Formula & Symmetry & System & Method & Calculated widest gap near the Fermi level [eV] & Calculated gap between filled and empty levels [eV] & experimental value \\
\hline
tantalum pentoxide & #65 & substitutional Cl impurity at the O site (site 3 of 3), 1 out of 20 & PBE & 2.429 & 0.000 & undoped Ta2O5 (phase not stated): band gap = 4.0 eV (approximate) \\
copper germanium selenide & #9 & - & HSE06 & 0.403 & 0.403 & band gap = 0.81 eV (300 K, optical absorption edge) \\